Computed values

When CrSeAt [Pmmn] is calculated with HSE06, the calculated E_g is 0.6 eV. We ran r²SCAN on monoclinic Au₄Cu₂O₃ [C2] and found that its calculated E_g is 0.0 eV. When tetragonal V₂AlO₄ [I4₁md] is calculated with r2SCAN+U, the calculated E_g is 0.5 eV. When orthorhombic Bi₃LaO₆ [Cmcm] is calculated with r2SCAN+rVV10, the calculated E_g is 2.7 eV. When orthorhombic Os₂Ca₂O₇ [Imm2] is calculated with r²SCAN, the calculated E_g is 0.4 eV. Experiment gives Os2Ca2O7 (Imma) an optical gap of 0.24 eV (roughly, a direct gap, at 20 K, by linear extrapolation of optical conductivity, on a polycrystal). When monoclinic Cs₂H₃PO₈Se [P2₁/c] is calculated with HSE06, the calculated E_g is 6.5 eV. We ran r²SCAN on orthorhombic AlCoB₄ [Cmmm] and found that its calculated E_g is 0.0 eV. When tetragonal Al₃Ir₄Fe [P4/mmm] is calculated with r²SCAN, the calculated E_g is 0.0 eV. When rhombohedral Au₂Ag₆Te₃S [R32] is calculated with HSE06, the calculated E_g is 0.8 eV. We ran r²SCAN on rhombohedral Fe₃MnTiZr [R3m] and found that its calculated E_g is 0.0 eV. When MgZnNiPtS4 [P-1] is calculated with r2SCAN+rVV10, the calculated E_g is 0.6 eV. We ran r²SCAN on hexagonal Ni₂ZrYSi₂ [P6̄m2] and found that its calculated E_g is 0.0 eV. We ran DD-RSH-CAM with spin-orbit coupling on CaGa2P2 [P63/mmc] and found that its calculated E_g is 0.8 eV. When rhombohedral Mg₂P₃I [R3̄m] is calculated with r²SCAN, the calculated E_g is 2.2 eV. We ran r²SCAN on monoclinic Mo₅Co₂N₈ [P2/m] and found that its calculated E_g is 0.0 eV. When monoclinic Zr₃CeNa₈O₁₂ [C2] is calculated with HSE06, the calculated E_g is 4.8 eV. When Nb3V3S8 [Pmm2] is calculated with HSE06, the calculated E_g is 0.7 eV. When orthorhombic Ga₂MnSi₃ [Pmm2] is calculated with r²SCAN, the calculated E_g is 0.0 eV. We ran r²SCAN on triclinic AuNi₂ [P1̄] and found that its calculated E_g is 0.0 eV. When tetragonal NbBaLiTe₄ [I4̄] is calculated with DD-r2SCANH with spin-orbit coupling, the calculated E_g is 1.1 eV. We ran HSE06 on monoclinic NiHg₂CuO₄ [P2/c] and found that its calculated E_g is 1.8 eV. We ran r2SCAN+rVV10 on orthorhombic RuBi₂O₇ [Ima2] and found that its calculated E_g is 0.1 eV. We ran HSE06 on Na5Nd3Bi2O10 [P-1] (remark: 4f levels left out) and found that its calculated E_g is 3.6 eV. When orthorhombic Ni₂ZnGeO₅ [Imma] is calculated with r2SCAN+U, the calculated E_g is 2.1 eV. When Ba3Re2O9 [R-3m] is calculated with HSE06, the calculated E_g is 0.9 eV. We ran r²SCAN on cubic FeZrSb [F4̄3m] and found that its calculated E_g is 0.0 eV. We ran r2SCAN+rVV10 on monoclinic Co₂O₅Te [C2/c] and found that its calculated E_g is 0.7 eV. We ran r²SCAN on monoclinic FeB₃ [P2₁/m] and found that its calculated E_g is 0.0 eV. When tetragonal LiReO₄ (lithium perrhenate) [P4₂/mnm] is calculated with HSE06, the calculated E_g is 5.9 eV. When triclinic WPtCl₆ [P1̄] is calculated with r2SCAN+rVV10, the calculated E_g is 0.3 eV. We ran HSE06 on c-Zr3N4 [I-43d] and found that its calculated E_g is 1.6 eV. Measurements on Zr3N4 (I-43d) find a band gap of 1.6 eV (cubic Th3P4 type, direct; spectroscopy combined with theory, soft X-ray spectroscopy). When Co3Zn3C [Fd-3m] is calculated with PBEsol, the calculated E_g is 0.0 eV.